Calculated properties

DFT-r2SCAN gives S1 Si1 Zr1 (P4/nmm) a cell volume per atom of 17.1 Å³/atom. Experimentally, it has a volume of 16.95 Å³/atom (diffraction).
DFT-r2SCAN gives Co1 Cu4 Zr1 (F-43m) (remark: doubtful) a cell volume per atom of 13.3 Å³/atom.
DFT (LDA) predicts that BiCl5 (P63/mmc) has a cell volume per atom of 28.7 Å³/atom.
PET-OMat-S (machine-learned potential) predicts that Mo4AlGeC2 (P-6m2) (-2.4% biaxial strain in the (10-10) plane) has a cell volume per atom of 13.1 Å³/atom.
DFT-PBEsol gives Al4 Ge1 S10 Si1 (P1) a cell volume per atom of 23.5 Å³/atom.
DFT-r2SCAN gives Ca3 Cu4 Sr1 (P3m1) (uniaxial strain ε = +2% along [1-100]) a cell volume per atom of 27.8 Å³/atom.
SOGGA predicts that Ag1 Ba1 Zn6 (P4/mmm) has a cell volume per atom of 19.6 Å³/atom.
PET-OMat-S (machine-learned potential) predicts that Y2Cr2B3 (C2/m) has a cell volume per atom of 15.3 Å³/atom.
rVV10 gives C2 Hg1 N2 Se2 (P2_1/c) a cell volume per atom of 21.5 Å³/atom.
LAK predicts that Au2 Bi1 In1 (P4/mmm) (uniaxial strain ε = -2.25% along [100]) has a cell volume per atom of 27.4 Å³/atom.
DFT-r2SCAN predicts that K1 O8 S2 V1 (C2/m) has a cell volume per atom of 13.7 Å³/atom.
DFT-r2SCAN gives Zn3HgSe4 (Pmm2) (Pmm2 order) a cell volume per atom of 24.3 Å³/atom.
DFT (LDA) gives Ba2 S6 Sn1 Ti1 (P4mm) (-2.4% isotropic strain within the (001) plane) (remark: doubtful: it relaxed to a cell whose proportions differ from the given one's by over 8%) a cell volume per atom of 23.6 Å³/atom.
PET-OMat-S (machine-learned potential) predicts that PuRuB4 (Cmmm) (+3% uniaxial strain along [010]) (remark: not the ground state) has a cell volume per atom of 10.4 Å³/atom.
GAM gives Cs2 H6 Si1 (Fm-3m) (uniaxial strain ε = -2% along [001]) a cell volume per atom of 18.1 Å³/atom.
OFR2 gives In1 O1 Sc3 (Pm-3m) (uniaxial strain ε = +1.5% along [111]) a cell volume per atom of 17.3 Å³/atom.